Calculations on magnesium cadmium selenide (MgCdSe2) (space group P3m1) with DFT (PBEsol) (remark: without LO-TO splitting) yield a highest-frequency Γ mode without LO–TO splitting of 270 1/cm.
Calculations on Zr2N2S (space group P-3m1) (ε_biax = +1% in the (0001) plane) with WC yield a calculated Eg^dir of 1.518 eV.
Calculations on LaPd2Ga2 intermetallic (space group I4/mmm) with PET-OMAD-S (machine-learned potential) (remark: doubtful: it relaxed to a cell whose proportions differ from the given one's by over 8%) yield an enthalpy of formation of -0.79 eV per atom.
With DFT (PBEsol), we obtain for YPt5 intermetallic (space group P6/mmm) an electronic density of states near the Fermi level (within about 0.2 eV) of 0.722 states/eV per atom, a directionally averaged bare plasma frequency of 5.306 eV, a basal-plane Drude plasma energy ħω_p of 4.654 eV, an intraband plasma frequency ωp (E ∥ c) of 6.414 eV, a ⟨ρλ⟩ (orientational average) of 9.530 10⁻¹⁶ Ω m² and a ρλ perpendicular to the c-axis of 12.33 10⁻¹⁶ Ω m².
With DFT (PBEsol), we obtain for fcc Al (+1.5% equibiaxial strain in (001), other strain components zero) (remark: doubtful: the k-mesh, or the interpolation on it, may be too coarse) a strain energy per atom of 5.104 meV atom⁻¹ and a mean in-plane stress (negative in compression) of 2.905 GPa.
Calculations on MgLi2 (space group Fd-3m) with MACE-MPA-0 (machine-learned potential) yield an atomic volume of 19.9 Å3/atom.
In the lab, La3AlN (Pm-3m) shows a = 5.095 Å (X-ray powder diffraction). Calculations on antiperovskite La3AlN with r2SCAN meta-GGA yield a theoretical density of 5.746 g/cm³, a mean nearest-neighbour distance of 2.759 Å, a unit-cell edge length a of 5.095 Å and an avg. NN distance at the Al site (12 neighbors) of 3.603 Å.
Calculations on titanium hydride (TiH2) (space group I4/mmm) (constrained to the ZrH2 lattice) with DFT (PBEsol) yield an electronic density of states near the Fermi level (within about 0.2 eV) of 0.397 states/eV per atom, a ⟨vF⟩ of 2.361 10⁵ m/s, a directionally averaged bare plasma frequency of 2.689 eV, a basal-plane Drude plasma energy ħω_p of 2.618 eV, an intraband plasma frequency ωp (E ∥ c) of 2.826 eV and a ⟨ρλ⟩ (orientational average) of 20.32 10⁻¹⁶ Ω m².
Experimentally, BeO (P63mc) has a thermal conductivity of 370 W/(m K) (300 K). Calculations on BeO (space group F-43m) with PET-OMAD-S (machine-learned potential) yield an average lattice thermal conductivity at 300 K of 389.5 W/mK and an average κL at 300 K (isotopically pure) of 398.7 W/mK.
Measurements on LiCl (Fm-3m) find a band gap of 9.4 eV (rock salt, mostly low-temperature values). With DFT (PBEsol), we obtain for rock-salt LiCl a calculated Eg^dir of 6.373 eV.
With DFT-LDA, we obtain for tin silicide (SnSi3) (space group P3m1) (constrained to the GeSi3 lattice) an electronic density of states near the Fermi level (within about 0.2 eV) of 0.091 states/eV per atom.
Calculations on BaBi3 intermetallic (space group Pm-3m) with r2SCAN meta-GGA yield an atomic volume of 34.3 Å3/atom.
As measured, SrF2 (Fm-3m) has a volume of 16.26 Å³/atom (diffraction). With DFT (PBE), we obtain for strontiofluorite (SrF2) an atomic volume of 16.7 Å3/atom.
When CuZn (Pm-3m) is measured, the shear modulus is 36.9 GPa (298 K, Hill average of single-crystal elastic constants, ultrasonic), the C11 is 127.9 GPa (beta-brass, single crystal, 298 K, ultrasonic pulsing) and the C12 is 109.7 GPa (single crystal). When CuZn (bcc) is measured, the Young's modulus is 98.067 GPa (polycrystal). With DFT (PBEsol), we obtain for beta-brass (CuZn) (space group Pm-3m) an electronic density of states near the Fermi level (within about 0.2 eV) of 0.244 states/eV per atom, a ⟨vF⟩ of 13.49 10⁵ m/s, an arithmetic mean of the Voigt and Reuss shear moduli of 38.08 GPa, a Hill-averaged Young's modulus of 104.8 GPa, a c11 of 148.1 GPa and a c12 of 136.2 GPa.
In the lab, Mo3Si (Pm-3n) shows a Young's modulus of 294.2 GPa (293 K), a C11 of 505 GPa (single crystal, nanoindentation) and a C44 of 130 GPa (single crystal, nanoindentation). With DFT (PBEsol), we obtain for A15 Mo3Si (space group Pm-3n) an electronic density of states near the Fermi level (within about 0.2 eV) of 0.491 states/eV per atom, an arithmetic mean of the Voigt and Reuss shear moduli of 139.3 GPa, a Hill-averaged Young's modulus of 356.4 GPa, a c11 of 503.8 GPa, a c12 of 151.5 GPa and a c44 of 119.0 GPa.
With PET-OMAD-S (machine-learned potential), we obtain for CuPt intermetallic (space group P4/mmm) an atomic volume of 13.2 Å3/atom.
Calculations on tantalum niobium carbide (TaNbC2) (space group P4/nmm) (superlattice with 2/2 periodicity) with DFT (PBEsol) yield an electronic density of states near the Fermi level (within about 0.4 eV) of 0.341 states/eV per atom, an arithmetic mean of the Voigt and Reuss shear moduli of 218.0 GPa, a Hill-averaged Young's modulus of 536.9 GPa, a νH of 0.231, a longitudinal sound speed in the polycrystalline material of 7.440 km s⁻¹ and a transverse sound velocity vt of the polycrystalline aggregate of 4.399 km s⁻¹.
With DFT (PBEsol), we obtain for fluorite-type AuIn2 (+1.6% equibiaxial strain in (001), other strain components zero) an electronic density of states near the Fermi level (within about 0.2 eV) of 0.349 states/eV per atom, a ⟨vF⟩ of 11.49 10⁵ m/s, a directionally averaged bare plasma frequency of 7.217 eV, a basal-plane Drude plasma energy ħω_p of 7.250 eV, an intraband plasma frequency ωp (E ∥ c) of 7.151 eV and a ⟨ρλ⟩ (orientational average) of 11.61 10⁻¹⁶ Ω m².
Calculations on Y3TlZn2 intermetallic (space group P-3m1) with DFT (PBEsol) yield an enthalpy of formation of -0.38 eV per atom.
Calculations on sodium yttrium selenide (NaYSe2) (space group R-3m) (constrained to the NaYS2 lattice) with HSE06@PBE yield a calculated Eg of 2.36 eV.
Calculations on hafnium titanium nitride (HfTi2N3) (space group I4/mmm) with DFT (PBEsol) yield an enthalpy of formation of -1.94 eV per atom.
As measured, VO (Fm-3m) has a Debye temperature of 614 K. Calculations on VO (space group Pm-3m) with DFT (PBEsol) yield a νH of 0.259, a longitudinal sound speed in the polycrystalline material of 9.357 km s⁻¹, a transverse sound velocity vt of the polycrystalline aggregate of 5.340 km s⁻¹ and a Debye characteristic temperature from elastic data of 828.0 K.
With r2SCAN meta-GGA, we obtain for beta-CoAl (ε_biax = +2.25% in the (111) plane) an atomic volume of 11.7 Å3/atom.
Experiment gives LiO (P63/mmc) an optical gap of 3.0 eV (powder, 295 K, UV/Vis diffuse reflectance). With PBE0@PBE, we obtain for hexagonal LiO (space group P63/mmc) a calculated Eg^dir of 5.219 eV.
With DFT (PBEsol), we obtain for AlB2-type ZrB2 (ε_biax = +1% in the (10-10) plane) an electronic density of states near the Fermi level (within about 0.2 eV) of 0.102 states/eV per atom, a directionally averaged bare plasma frequency of 4.420 eV, a ⟨ρλ⟩ (orientational average) of 22.81 10⁻¹⁶ Ω m², a strain energy per atom of 3.758 meV atom⁻¹ and a mean in-plane stress (negative in compression) of 5.906 GPa.
With DFT-LDA, we obtain for marcasite-type RuAs2 (space group Pnnm) a calculated Eg^dir of 0.784 eV.
Calculations on half-Heusler TiCoSb (+2.4% equibiaxial strain in (001), other strain components zero) with rVV10 yield a calculated Eg^dir of 1.538 eV.
Calculations on ceria (CeO2) (space group Fm-3m) (ε_biax = -0.75% in the (001) plane) with WC yield a strain energy per atom of 1.992 meV atom⁻¹ and a mean in-plane stress (negative in compression) of -3.047 GPa.
When K2SiF6 (Fm-3m) at ambient pressure is measured, a = 8.142 Å (diffraction). When K2SiF6 (hieratite, cubic, Fm-3m) at ambient pressure is measured, the density is 2.67 g/cm³ (specific gravity of mineral). Calculations on cubic K2SiF6 (pressurized to 12 GPa) with DFT (PBEsol) yield a unit-cell edge length a of 7.400 Å, a theoretical density of 3.611 g/cm³, a mean nearest-neighbour distance of 1.897 Å, a minimum first-shell distance around K of 2.621 Å, a longest K bond length in the first coordination shell of 2.621 Å and a change in cell volume of -22.96 %.
In the lab, Mo (Im-3m) shows a volume of 15.59 Å³/atom (diffraction). Calculations on Mo (space group Im-3m) with DFT (PBEsol) yield an atomic volume of 15.3 Å3/atom.
In experiments on unstrained MgO (Fm-3m), the band gap is 7.8 eV. With GW (G0W0 from PBE), we obtain for rock-salt MgO (shear strain of +1.5% between the [110] and [001] directions) a calculated Eg of 7.11 eV.
Calculations on TiMoCu2 intermetallic (space group P-6m2) with DFT (PBEsol) yield a product of resistivity and electron mean free path along the c direction of 10.17 10⁻¹⁶ Ω m².